Computed values

Formula & Space group & Case & Method & Result & lab value \\
\hline
MnZnOTe & P3m1 & (0001) in-plane biaxial strain of +1% & PBE & ε$_{zz}$ (z normal to the (0001) plane) -0.852 % & - \\
GeFe2O4 & Fd-3m & - & r2SCAN & density of electronic states g(E) within roughly 0.4 eV on either side of the Fermi level 0.380 states/eV per atom; spin polarization P close to the Fermi level -98.49 %; largest on-site spin moment 3.631 μB & ordered moment 4.05 μB (for Fe, the largest amplitude of a modulated moment, at 1.8 K, by neutron diffraction, on a powder) \\
Ta2Ti2S5Se3 & Pm & - & PBE+D3(BJ) & cell volume per atom 19.6 Å^3/atom & - \\
elemental gallium & I$\bar{4}$3d & (111) in-plane biaxial strain of +1% & PET-OMAD-S (machine-learned potential) & strain-induced change in total energy -2.019 meV per atom; average in-plane stress (σ$_{xx}$ + σ$_{yy}$)/2 (tensile > 0) -0.245 GPa & - \\